Simulation summary

intermetallic BaMgIn₃, (100) thin film, about 7 Å thick, with Ga for the outermost In
functional: optPBE-vdW
E_vac − EF: 3.39 eV

Ti2Co2Al (P4/mbm)
functional: MACE-MPA-0 (machine-learned potential)
remark: without LO-TO splitting
ω_max(Γ): 274 cm^-1

intermetallic ScCo₄Al (F-43m), copper on the cobalt site, 1 in 16
functional: SOGGA11
density of states N(E) averaged over approximately EF ± 0.4 eV: 1.242 states/eV per atom
spin polarization near EF: -33.15 %
maximum local spin moment: 0.781 μ_B

thallium copper titanium selenide (TlCuTiSe₃) (P2₁/m)
functional: PET-OMAD-S (machine-learned potential)
E_form: -0.74 eV per atom

As₂Ga₄NP (P-4m2), neutral nitrogen interstitial, 32-atom cell
functional: HSE06
theoretical largest energy gap near the Fermi level: 0.961 eV
theoretical HOMO-LUMO gap: 0.961 eV
total magnetization of the cell: 1 μ_B
maximum local spin moment: 0.233 μ_B

K2SrNiN6O12 (Fm-3), neutral K vacancy, 44-atom cell
functional: HSE06
theoretical largest energy gap near the Fermi level: 2.926 eV
theoretical HOMO-LUMO gap: 0.000 eV
total magnetization of the cell: 3 μ_B
maximum local spin moment: 1.383 μ_B

intermetallic Nb₄Mn₅Al (P4/mmm)
functional: r²SCAN
net spin moment: 0.18 μ_B/atom

Ti5Co6Zn (Immm), (001) surface, 6.2 Å film
functional: r²SCAN
remark: doubtful
γ_surf: 2.61 J/m^2

(100)-oriented intermetallic Ti₂VPd₈ surface (C2/m), 13.1 Å film
functional: SevenNet-0 (machine-learned potential)
γ_surf: 1.58 J/m^2

ordered KI₀.₇₅Cl₀.₂₅ (Pm-3m)
functional: PBEsol
V/N: 40.0 Å³/atom

hafnium tin telluride (HfSnTe₄) (Cmc2₁), neutral missing hafnium atom, 36-atom cell, from the pure elements
functional: HSE06+D3(BJ)
remark: doubtful: it includes the strain energy of another functional's geometry
E_f: 5.20 eV

cobalt aluminum silicide (CoAl₂Si₂) (C2/m), (010) slab, 5.5 Å film
functional: HSE06
theoretical energy band gap: 0.00 eV

niobium manganese germanide (Nb₂Mn₃Ge) (R-3m), neutral germanium-on-niobium antisite, 24-atom cell
functional: mBEEF
remark: doubtful
total magnetization of the cell: 21.96 μ_B

RhMn3Te8 (R-3m)
functional: PBEsol+SOC
density of states N(E) averaged over approximately EF ± 0.4 eV: 0.532 states/eV per atom
maximum local spin moment: 3.153 μ_B
largest orbital moment magnitude on any atom: 0.069 μ_B

CoO₆Te₂Zn (P2₁/c)
functional: HSE06
modulus of rigidity (Hill average): 48.78 GPa
polycrystalline Young's modulus (Hill): 122.8 GPa
maximum local spin moment: 2.701 μ_B
ΔE_mix vs. Pnma CoTeO₃ and Pnma ZnTeO₃: 0.017 meV per atom
ν (Hill average): 0.259
speed of sound (longitudinal, polycrystalline): 4.815 km/s

intermetallic HfNi₃Zn₂ (P-3m1), copper on the zinc site (next to 3 Hf, 8 Ni and 3 Zn), 1 in 12
functional: LDA
remark: doubtful: it includes the strain energy of another functional's geometry
substitution energy: 0.50 eV

stannite Cu2HgGeTe4 (I-42m), (100) surface, 15.3 Å film
functional: PBEsol
γ_surf: 0.51 J/m^2

Co5Cu7 (Cmmm)
functional: r²SCAN+rVV10
density of states N(E) averaged over approximately EF ± 0.4 eV: 0.607 states/eV per atom
spin polarization near EF: -53.23 %
maximum local spin moment: 1.948 μ_B

Co₂Ge₄Ni₂TiZr₃ (Pm)
functional: HISS
theoretical energy band gap: 0.00 eV

(100)-oriented ordered Ga₀.₄Al₀.₆P surface (C2), 12.9 Å film
functional: PET-OMAD-S+D3(BJ) (machine-learned potential)
γ_surf: 1.80 J/m^2

AlAs₂In₅P₂Sb₂ (Pm)
functional: r²SCAN
theoretical density: 5.088 g cm⁻³
mean nearest-neighbour distance: 2.572 angstrom
lattice parameter along the a axis: 7.505 angstrom
cell parameter along the b axis: 4.332 angstrom
cell parameter along the c axis: 10.60 angstrom
∠(a, c) of the conventional cell: 90.00 degrees

intermetallic BaAg₂Sn₂ (Fmmm)
functional: PET-MAD-S 1.6 (machine-learned potential)
V/N: 27.2 Å³/atom
experimental value: BaAg2Sn2 (I4/mmm): volume 26.26 Å³/atom (diffraction)

(010)-oriented intermetallic Rh₃Co₇ surface (Amm2), 12.8 Å film
functional: GAM
net spin moment: 1.57 μ_B/atom

GdPd2In (Fm-3m), (110) surface, 9.5 Å film
functional: PBEsol
net spin moment: 1.78 μ_B/atom

intermetallic IrAl₃ (P6₃/mmc), indium on the iridium site, 25% In
functional: r²SCAN
lattice parameter along the a axis: 4.243 angstrom
cell parameter along the c axis: 8.733 angstrom
avg. dopant–NN distance (11 neighbors): 3.261 angstrom
volume change per atom: 11.31 %

NbVAl6 (P4/mmm)
functional: WC
density of states N(E) averaged over approximately EF ± 0.4 eV: 0.237 states/eV per atom

barium gold antimonide (Ba₂AuSb), (110) thin film, about 12 Å thick (on the ordered crystal's own axes), with P for the outermost Sb
functional: r²SCAN
ionization potential: 2.93 eV

Hf3Ru2Pd (P4/mmm)
functional: HSE06
density of states N(E) averaged over approximately EF ± 0.2 eV: 0.504 states/eV per atom

intermetallic Pd₂Au₃In₈ (Cmmm)
functional: PET-OMat-S (machine-learned potential)
E_form: -0.29 eV per atom

(110)-oriented intermetallic HfZrRuCo surface (F-43m), 4.5 Å film
functional: r²SCAN
density of states N(E) averaged over approximately EF ± 0.2 eV: 0.815 states/eV per atom
spin polarization near EF: -17.93 %
maximum local spin moment: 1.076 μ_B

PtS₂Se₄Sn₂ (P3m1), neutral missing selenium atom (site 4 of 4), 36-atom cell, from the pure elements
functional: HSE06
remark: doubtful: it includes the strain energy of another functional's geometry
E_f: 1.30 eV

(100)-oriented intermetallic CoNi₄Cu₅ surface (C2/m), 6.2 Å film
functional: EAM (force field)
γ_surf: 1.86 J/m^2